Q: What does r²SCAN give for Zr2CoP (P21/m)?
A: The calculated bandgap energy is 0.00 eV.

Q: What does HSE06 give for TlInI2 (R-3m)?
A: The calculated bandgap energy is 2.02 eV.

Q: What does HSE06 give for Ca1 Pt1 (Cmcm, orthorhombic)?
A: The calculated bandgap energy is 0.00 eV.

Task: estimate the PBE result for Er1 Pd1 Sn1 (P6̄2m, hexagonal) (remark: 4f levels left out).
Answer: calculated bandgap energy 0.00 eV

Task: estimate the r2SCAN+rVV10 result for kieserite-type ZnSeO₄·H₂O.
Answer: calculated bandgap energy 3.66 eV

Q: What does PBE give for As3 Ga5 Te3 (P31m, trigonal)?
A: The calculated bandgap energy is 0.50 eV.

Q: What does HSE06 give for Cs2AgBiI6 (P-3m1)?
A: The calculated bandgap energy is 2.72 eV.

Q: What does HSE06 give for N3 Na1 (C2/m, monoclinic)?
A: The calculated bandgap energy is 5.43 eV.

Task: estimate the r²SCAN result for Co4 Ga1 Mn2 P1 (R3̄m, rhombohedral).
Answer: calculated bandgap energy 0.00 eV

Q: What does HSE06 give for monoclinic Cu₂SiS₃?
A: The calculated bandgap energy is 2.48 eV.
In the lab, Cu2SiS3 (Cc) shows a band gap of 2.56 eV (powder).

Q: What does HSEsol give for K2CuRhCl6 (Fm-3m) (no spin)?
A: The calculated bandgap energy is 1.58 eV.

Q: What does r2SCAN+rVV10 give for KTl2HgI5 (Cmc21)?
A: The calculated bandgap energy is 2.26 eV.

Q: What does G0W0 with spin-orbit coupling give for Ba2 Bi1 La1 O6 (R3̄, rhombohedral)?
A: The calculated bandgap energy is 4.20 eV.
Measurements on Ba2 Bi1 La1 O6 (phase not stated) find an optical gap of 1.77 eV (powder, diffuse reflectance).

Task: estimate the HSE06 result for Cs2 P6 Pt1 (P3̄1m, trigonal).
Answer: calculated bandgap energy 0.99 eV

Task: estimate the HSE06 result for H2 Se4 Ta1 V1 (P6̄m2, hexagonal).
Answer: calculated bandgap energy 1.50 eV

Task: estimate the r²SCAN result for Ba1 O4 Ru1 (P2₁, monoclinic).
Answer: calculated bandgap energy 1.14 eV

Task: estimate the HSE06 result for TlO (R-3m).
Answer: calculated bandgap energy 0.50 eV

Task: estimate the r²SCAN result for Ge1 Mn1 Pd1 (P4/nmm, tetragonal).
Answer: calculated bandgap energy 0.00 eV

Task: estimate the GW (G0W0 from r2SCAN) result for spinel Y₂CdSe₄.
Answer: calculated bandgap energy 2.02 eV

Q: What does r2SCAN+D4 give for Cl2 Te3 (P2₁/c, monoclinic)?
A: The calculated bandgap energy is 0.97 eV.
Experimentally, Cl2 Te3 (P21/c) has a band gap of 1.52 eV.

Q: What does HSE06 give for Bi1 Br2 O2 Y1 (P4mm, tetragonal)?
A: The calculated bandgap energy is 3.45 eV.

Q: What does r²SCAN give for MgSnN2 (I-42d)?
A: The calculated bandgap energy is 1.49 eV.
As measured, MgSnN2 (alloy, Fm-3m) has a band gap of 2.3 eV.

Q: What does vdW-DF3-opt2 give for Au1 Ho1 Pb1 (F4̄3m, cubic) (remark: 4f levels left out)?
A: The calculated bandgap energy is 0.00 eV.

Task: estimate the HSE06 result for Br1 I1 Zr1 (Pnma, orthorhombic).
Answer: calculated bandgap energy 0.92 eV